Task: estimate the PET-MAD-S 1.6 (machine-learned potential) result for Ge3Pb6Sn (space group Imm2, #44) (remark: without LO-TO splitting).
Answer: maximum zone-center phonon frequency (no LO-TO splitting) 205 cm⁻¹

Q: What does SevenNet-l3i5 (machine-learned potential) give for Cl6ITl (space group R-3m, #166) (remark: without LO-TO splitting)?
A: The maximum zone-center phonon frequency (no LO-TO splitting) is 277 cm⁻¹.

Q: What does PET-OMat-S (machine-learned potential) give for CoCrFe6 (space group I4/mmm, #139) (remark: without LO-TO splitting)?
A: The maximum zone-center phonon frequency (no LO-TO splitting) is 286 cm⁻¹.

Task: estimate the PET-OMat-S (machine-learned potential) result for NiPb3Sr (space group I4mm, #107) (remark: without LO-TO splitting).
Answer: maximum zone-center phonon frequency (no LO-TO splitting) 174 cm⁻¹

Task: estimate the PBEsol result for AsInK (space group C2/m, #12) (remark: without LO-TO splitting).
Answer: maximum zone-center phonon frequency (no LO-TO splitting) 191 cm⁻¹

Q: What does PBEsol give for ferruccite (sodium borofluoride) (space group Cmcm, #63) (+2.4% uniaxial strain along [001], other dimensions held) (remark: without LO-TO splitting)?
A: The maximum zone-center phonon frequency (no LO-TO splitting) is 1088 cm⁻¹.

Task: estimate the MACE-MPA-0 (machine-learned potential) result for CGaMnZr (space group P-6m2, #187) (remark: without LO-TO splitting).
Answer: maximum zone-center phonon frequency (no LO-TO splitting) 529 cm⁻¹

Q: What does MACE-MPA-0 (machine-learned potential) give for HfPdNiGa (space group F-43m) (remark: without LO-TO splitting)?
A: The maximum zone-center phonon frequency (no LO-TO splitting) is 167 cm⁻¹.

Q: What does PBEsol give for Al2MnV (space group P4/mmm, #123) (remark: without LO-TO splitting)?
A: The maximum zone-center phonon frequency (no LO-TO splitting) is 351 cm⁻¹.

Task: estimate the MACE-MPA-0 (machine-learned potential) result for BaHfO6Sc2 (space group P4/mmm, #123) (remark: without LO-TO splitting).
Answer: maximum zone-center phonon frequency (no LO-TO splitting) 848 cm⁻¹

Task: estimate the PBEsol result for NiIn4Ag (space group P4/mmm) (remark: without LO-TO splitting).
Answer: maximum zone-center phonon frequency (no LO-TO splitting) 151 cm⁻¹

Task: estimate the PET-OMat-S (machine-learned potential) result for Pb3S3Se2Zn2 (space group Imm2, #44) (remark: without LO-TO splitting).
Answer: maximum zone-center phonon frequency (no LO-TO splitting) 251 cm⁻¹

Q: What does PBEsol give for Ag2PuCl6 (space group C2/m) (remark: without LO-TO splitting)?
A: The maximum zone-center phonon frequency (no LO-TO splitting) is 279 cm⁻¹.

Task: estimate the PBEsol result for Au2CdS2Se2Si (space group C2, #5) (remark: without LO-TO splitting).
Answer: maximum zone-center phonon frequency (no LO-TO splitting) 457 cm⁻¹

Task: estimate the N12 result for BeCu3O4 (space group P-43m, #215) (remark: without LO-TO splitting).
Answer: maximum zone-center phonon frequency (no LO-TO splitting) 763 cm⁻¹

When Na2FeC5N6H4O3 (Pnnm) is measured, the highest zone-centre phonon is 3630 cm⁻¹ (FTIR).
Q: What does PBEsol give for Na2FeC5N6H4O3 (space group Pnnm, #58) (remark: without LO-TO splitting)?
A: The maximum zone-center phonon frequency (no LO-TO splitting) is 3677 cm⁻¹.